Calculated properties

At the DFT (LDA) level, zinc-blende cuprous chloride shows a volume of 18 A^3/atom. Experimentally, CuCl (F-43m) has a volume of 19.90 Å³/atom (diffraction). According to HSE06@PBE, the (100) tetragonal BSbO4 surface (I-4) (4.8 Å thick film) has a calculated bandgap of 5.4 eV. At the DFT-PBEsol level, TiNbRu2 (P4/mmm) shows an average DOS within approximately ±0.2 eV of the Fermi level of 0.764 states/eV per atom. According to GFN1-xTB (tight binding), trigonal MoTiS2Se2 (P3m1) (remark: doubtful: it relaxed to a cell whose proportions differ from the given one's by over 8%) has an average DOS within approximately ±0.4 eV of the Fermi level of 0.522 states/eV per atom.